Computed values

| Crystal | Space group | System | Method | Bulk elastic modulus [GPa] | measured |
|---|---|---|---|---|---|
| BeWO4 | F-43m | - | SevenNet-0 (machine-learned potential) | 77 | - |
| CoOs3Al4 | No. 229 | - | LDA | 248 | - |
| BaAlSiH | No. 156 | under uniaxial strain of -2.4% in the [0001] direction | PBEsol | 56 | - |
| GeSiC2 | No. 115 | - | PET-OMAD-S (machine-learned potential) | 195 | - |
| TiHfCN | P3m1 | - | PET-MAD-S 1.6 (machine-learned potential) | 235 | - |
| rock-salt KI | - | - | PBEsol | 12 | bulk modulus = 11.9 GPa (single crystal, 298 K, from single-crystal elastic constants) |
| NiRu | No. 123 | - | PBEsol | 288 | - |
| InAlSb2 | P-4m2 | - | PET-OMAD-S (machine-learned potential) | 46 | - |
| hcp Mg | P63/mmc | - | PBEsol | 38 | bulk modulus = 36.9 GPa |
| AuIn2 | No. 225 | under 4 GPa | PBE | 77 | - |
| LaCd2Ge2 | P-3m1 | - | PBEsol | 66 | - |
| HfPd2Al | No. 225 | in the unit cell of HfCu2Al | PBEsol | 272 | - |
| B1 SrSe | - | - | PET-OMAD-S (machine-learned potential) | 41 | bulk modulus = 45.2 GPa (powder) |
| cubic PbF2 | - | - | PBEsol | 77 | bulk modulus = 61.1 GPa (cubic, 300 K) |
| B1 LiBr | - | - | PBE | 26 | bulk modulus = 23.8 GPa (rocksalt, 293 K) |
| YLiGe | No. 186 | - | PBEsol | 67 | - |